First-principles data

Formula, Symmetry, System, experiment, Theory, Remark, Cell volume per atom [Å³/atom]
MgO2, Pa-3, -1.5% biaxial strain in the (001) plane, -, DFT (PBEsol), -, 9.3
orthorhombic BaCu4As2, Cmmm, -, BaCu4As2 (R-3m): volume = 18.09 Å³/atom (diffraction), MACE-MPA-0 (machine-learned potential), -, 19.3
cubic Ru3Al, Fm-3m, -, -, HSE06 hybrid DFT, -, 13.8
hexagonal Au6InSn, P-6m2, -, -, MACE-MPA-0 (machine-learned potential), -, 19.4
rhombohedral Ta4W, R-3m, -, -, HSE03, -, 17.6
InAl3SbAs3, P3m1, +1.5% biaxial strain in the (10-10) plane, -, DFT-LDA, -, 25.4
ZrZnAl2, P4/mmm, -, -, PET-MAD-S 1.6 (machine-learned potential), -, 16.7
tetragonal Ag3Cu, P4/mmm, -, -, DFT (PBEsol), -, 15.3
Ag2HgGeS2Te2, C2, -4.5% uniaxial strain along [010], -, r2SCAN meta-GGA, -, 26.9
Cd2Zn2STe3, Amm2, -, -, r²SCAN+SOC, -, 29.3
monoclinic Mn2VO4, C2/m, -, -, MACE-MPA-0 (machine-learned potential), not the ground state, 13.0
Sc2CuAl3, Cm, -, -, r²SCAN+SOC, -, 17.6
rhombohedral Ta2GaC, R-3m, -, -, r²SCAN+D3(BJ), -, 14.2
tetragonal Ag2NiSn, P4/mmm, -, -, r2SCAN meta-GGA, -, 16.6
monoclinic Ag2HgSnTeSe3, Cm, -, -, DFT (PBEsol), -, 28.6
Ca2TaNO3, Cmcm, -, -, HSE06 hybrid DFT, -, 13.6
trigonal HfZr3CN3, P3m1, -, -, optB88-vdW, -, 12.4
cubic Sr2AuP, Fm-3m, -, -, DFT (PBEsol), -, 25.5
full-Heusler VRu2Si, -, at p = 10 GPa, -, DFT-LDA, not the ground state, 12.1
orthorhombic Sc3AlC, Cmmm, -, -, MACE-MPA-0 (machine-learned potential), -, 18.2
Ni2SiO4, Fd-3m, +1.6% biaxial strain in the (110) plane, "unstrained Ni2SiO4 (Fd-3m): volume = 9.30 Å³/atom (293 K, diffraction)", DFT (PBEsol), -, 9.4
orthorhombic ordered In0.6Al0.4P0.8Sb0.2, Imm2, uniaxial strain ε = -0.8% along [100], -, DFT (PBEsol), -, 24.8
orthorhombic TaMoCuPt, Pmmm, -, -, BEEF-vdW, -, 15.4
monoclinic CoAg4Sn, C2/m, -, -, GAM, -, 18.4